1. Ga3 In2 N5 in Cm, no. 8: DFT-PBEsol electron effective mass 0.07 m_e
2. Ga1 Ge1 In1 Te4, nanosheet, with the lattice vectors of GeBiGaTe4: DFT-PBEsol (remark: doubtful) work function 5.15 eV
3. Cd1 Hg2 S2 Se1 in R3m, no. 160: DFT-HSE06 theoretical band gap 0.63 eV
4. Au1 Ga1 in P2_1/m, no. 11: DFT (LDA) density of states within about 0.2 eV of the Fermi level 0.271 states/eV per atom
5. Al5 Fe1 Y3 in P-62m, no. 189: DFT-PBEsol (remark: not the ground state) density of states within about 0.2 eV of the Fermi level 0.827 states/eV per atom, spin polarisation near the Fermi level -50.28 %, largest spin moment on one atom 1.251 μB, magnetocrystalline anisotropy per volume (positive for an easy axis) 0.299 MJ/m³, orbital moment of the most magnetic element 0.131 μB, shear modulus (Hill average) 56.63 GPa
6. N1 Sb1 Se1 in P2_1/c, no. 14, under biaxial strain of +2% in the (001) plane, other dimensions fixed: HSE06+D3(BJ) theoretical band gap 1.66 eV
7. Ag2 Ga1 Pt1 Sc4 in R-3m, no. 166: HSE12s density of states within about 0.2 eV of the Fermi level 0.535 states/eV per atom
8. CsRb3Pd2H8 in P-4, at 1 GPa: DFT-HSE06 change in volume -6.469 %
9. C4H6 in C2/m, no. 12, (001)-plane biaxial strain: -0.75%: DFT (LDA) (remark: doubtful) hole mass (harmonic mean over directions) 1.087 m_e
10. B3 Fe2 Ni1 in R32, no. 155, with the lattice vectors of Fe2RuB3: DFT-r2SCAN density of states within about 0.2 eV of the Fermi level 0.409 states/eV per atom, spin polarisation near the Fermi level 15.45 %, shear modulus (Hill average) 74.48 GPa, Young's modulus (Hill average) 195.7 GPa, elastic constant C11 214.4 GPa, elastic constant C12 129.1 GPa
11. Au1 Pd2 Pt1 in P4/mmm, no. 123: DFT-PBEsol volume 15.2 Å³/atom
12. Ir2 S1 Se1 Sn2 in Pc, no. 7, (010)-plane biaxial strain: +1.2%: DFT-HSE06 lattice constant a 6.385 Å, lattice constant b 6.226 Å, lattice constant c 6.412 Å, density 10.32 g/cm³, mean distance to the nearest neighbour 2.469 Å, shortest distance from S to its first shell of neighbours 2.353 Å
13. Hf1 S8 Sn2 V1 in P3m1, no. 156, spin polarization neglected: rVV10 volume 22.0 Å³/atom
14. Cd3 V1 in Pm-3m, no. 221: MS0 (remark: doubtful: the cell isn't fully relaxed) formation energy 0.14 eV/atom
15. Am1 O2 in P4_2/mnm, no. 136: DFT-r2SCAN volume 14.9 Å³/atom [measured: Am1 O2 (Fm-3m): volume = 12.95 Å³/atom (diffraction)]
16. Zn3Hg5Se4Te4 in P3m1, Cm order with 50% unlike pairs: SOGGA11 formation energy -0.34 eV/atom
17. C1 O2 in P4_2/mnm, no. 136: DFT-r2SCAN (remark: doubtful) hole mass (harmonic mean over directions) 3.050 m_e
18. Cd5 S1 Se5 Zn1 in P3m1, no. 156, (0001)-plane biaxial strain: -1%: DFT-HSE06 electron effective mass 0.13 m_e
19. Ag2 Li1 P2 Yb1 in P-3m1, no. 164: DFT-r2SCAN volume 17.4 Å³/atom
20. fcc Au: AM05 theoretical band gap 0.00 eV [measured: band gap = 0 eV (a metal, no gap)]
21. Hg1 Mg1 Pd1 Zr1 in F-43m, no. 216: DFT-PBEsol lowest optical phonon at the zone centre (negative if imaginary) 76.04 cm⁻¹
22. Cs1 Na2 Rb1 S1 Se1 in C2, no. 5: DFT-r2SCAN theoretical band gap 2.77 eV
23. Ag3 Ni5 in Cmmm, no. 65, with the lattice vectors of Ni5Cu3: DFT-r2SCAN mean distance to the nearest neighbour 2.444 Å, mean distance from the Ag site to its 12 nearest neighbours 2.490 Å
24. Co1 Cr1 Fe6 Ni6 Pt2 in Cm, no. 8: DFT-PBEsol (remark: doubtful) volume 11.4 Å³/atom
25. Pt5NiZn4 in P4/mmm: DFT-PBEsol magnetic moment 0.09 μB/atom
26. MgCdS2 in P4/mmm: DFT-r2SCAN density 4.355 g/cm³, mean distance to the nearest neighbour 2.674 Å, lattice constant a 3.782 Å, lattice constant c 5.355 Å, mean distance from the S site to its 6 nearest neighbours 2.675 Å
27. Ga1 Hg1 Rh2 in P4_2/mmc, no. 131: DFT-r2SCAN density 12.89 g/cm³, mean distance to the nearest neighbour 2.648 Å, lattice constant a 6.325 Å, lattice constant c 6.134 Å, mean distance from the Rh site to its 12 nearest neighbours 2.810 Å
28. Ga5 N3 Sb2 in R3m, no. 160: PET-OMAD-S (machine-learned potential) (remark: without LO-TO splitting) highest zone-center phonon 657 cm-1
29. Ga2 S2 Te1 in Immm, no. 71: TM volume 22.2 Å³/atom
30. Ba3 C3 N3 Rh1 in P6_3/m, no. 176, +1.6% strain applied along the [11-20] axis: DFT-r2SCAN lattice constant a 9.248 Å, lattice constant c 5.805 Å, density 4.527 g/cm³, mean distance to the nearest neighbour 1.762 Å, shortest distance from Ba to its first shell of neighbours 2.762 Å, longest distance from Ba to its first shell of neighbours 3.613 Å [measured: unstrained Ba3 C3 N3 Rh1 (P63/m): a = 9.233, c = 5.816 Å (293 K, synchrotron powder diffraction)]
31. Al2 O6 Sr1 Ti1 in R32, no. 155, with the lattice vectors of SrAl2ZrO6: DFT (LDA) hole mass (harmonic mean over directions) 1.072 m_e
32. Ag1 Pb1 Sr1 in P-62m, no. 189: DFT-r2SCAN bulk modulus 42 GPa